U₂W (I4/mmm, No. 139)
functional: DFT-PBEsol
volume: 18.5 Å³/atom

GaBNP (C2/m, No. 12)
functional: r2SCAN+D3(BJ)-ATM
volume: 13.8 Å³/atom

BaAlP₂O₈ (P-3m1, No. 164)
functional: MACE-MPA-0 (machine-learned potential)
volume: 14.2 Å³/atom

In₂BPAs₂ (Imm2, No. 44)
functional: DFT-PBEsol
volume: 21.7 Å³/atom

MgRhZn (Pm, No. 6)
functional: PET-MAD-S 1.6 (machine-learned potential)
volume: 14.6 Å³/atom

AgIn₂SbTe₂ (I-4m2, No. 119)
functional: PET-OMat-S (machine-learned potential)
volume: 35.6 Å³/atom

BaSr3Cu4O6 (P1)
functional: DFT (r2SCAN)
volume: 19.0 Å³/atom

CsRbBi₂O₅ (P1, No. 1)
functional: AM05
volume: 23.7 Å³/atom

Li₃Ba₂NbN₄ (C2/c, No. 15)
functional: DFT (r2SCAN)
volume: 15.4 Å³/atom

CoAuSn4 (P4/mmm)
functional: DFT (LDA)
volume: 21.3 Å³/atom

Ag₂CrO₂ (P-3m1, No. 164)
functional: DFT (r2SCAN)
volume: 13.0 Å³/atom

Ga2Al3Sb5 (I-4m2)
functional: DFT (r2SCAN)
volume: 29.2 Å³/atom

Au₄Cu₂Zn₃ (C2/m, No. 12)
functional: DFT-PBEsol
volume: 14.7 Å³/atom

ScZr₂P (Cmcm, No. 63)
functional: DFT (r2SCAN)
volume: 20.1 Å³/atom

KRb3Cl8F4 (I4/mmm)
functional: DFT-PBEsol
volume: 25.9 Å³/atom

Hf₆FeSn₂ (P-62m, No. 189)
functional: hybrid DFT (HSE06)
volume: 20.7 Å³/atom

chalcopyrite ZGP (I-42d, No. 122)
functional: mBEEF
volume: 20.0 Å³/atom
experiment: volume = 20.05 Å³/atom (diffraction)

CoSb₂O₃Br₂ (P-1, No. 2)
functional: rVV10
remark: not the ground state
volume: 21.0 Å³/atom

CdI2-type VBr2 (P-3m1)
functional: PET-OMat-S+D3(BJ) (machine-learned potential)
remark: not the ground state
volume: 24.7 Å³/atom

IrCo₇Ni₂ (C2/m, No. 12)
functional: DFT-PBEsol
volume: 10.9 Å³/atom

Ca₆Sc₂N₂BiSb₃ (C2, No. 5)
functional: DFT (r2SCAN)
volume: 24.6 Å³/atom

Li₂CaY₃S₆ (C2/m, No. 12)
functional: PET-OMat-S (machine-learned potential)
volume: 21.0 Å³/atom

Sr₅Ca (P4/mmm, No. 123)
functional: DFT (r2SCAN)
volume: 53.6 Å³/atom

NpPd₂Ge₂ (I4/mmm, No. 139)
functional: DFT (r2SCAN)
volume: 18.7 Å³/atom